Computed values

Measurements on unstrained SiC (R3m) find a volume of 10.34 Å³/atom (diffraction). According to Vashishta (force field), SiC [P3m1, trigonal] (ε_[1-100] = -1%, uniaxial) has a volume of 10.2 Å^3/atom.

At the r2SCAN level, Y3Ni4Zn2 [C2/m, monoclinic] shows an average first-shell bond length around the Y site of 2.996 angstrom.